First-principles data

compound; symmetry; system; method; remark; maximum zone-center phonon frequency (no LO-TO splitting) [1/cm]; experimental value
NaIn3As2Se2; P-4m2; -; SG4; without LO-TO splitting; 229; -
cubic cadmium oxide (CdO); No. 225; uniaxially strained by +2.25% along [001]; r²SCAN; without LO-TO splitting; 290; unstrained CdO (rocksalt, Fm-3m): highest zone-centre phonon 262 cm⁻¹ (infrared measurements)
monoclinic Mg3SnSSe3; No. 8; -; MACE-MPA-0 (machine-learned potential); without LO-TO splitting; 259; -
rhombohedral Li6MoO6; No. 148; -; PBEsol; without LO-TO splitting; 743; -
orthorhombic InGa5Sb3As3; No. 25; -; SevenNet-0 (machine-learned potential); without LO-TO splitting; 206; -
tetragonal TaW7; No. 139; -; GFN1-xTB (tight binding); without LO-TO splitting; 228; -
Fe2Ni9Si; P4/mmm; -; MACE-MPA-0 (machine-learned potential); without LO-TO splitting; 277; -
rhombohedral Hg3Zn2Se5; No. 160; -; PET-MAD-S 1.6 (machine-learned potential); without LO-TO splitting; 222; -